C10H9N3 (P-1): calculated and measured properties

Volume: calculated: PET-OMAD-S+D3(BJ) (machine-learned potential) 9.485 Å³/atom; HSE06+D3 10.01 Å³/atom; r2SCAN+D3(BJ) 9.737 Å³/atom; r2SCAN+rVV10 9.66 Å³/atom; rVV10 9.731 Å³/atom | experiment: 10.40 Å³/atom (200 K, diffraction)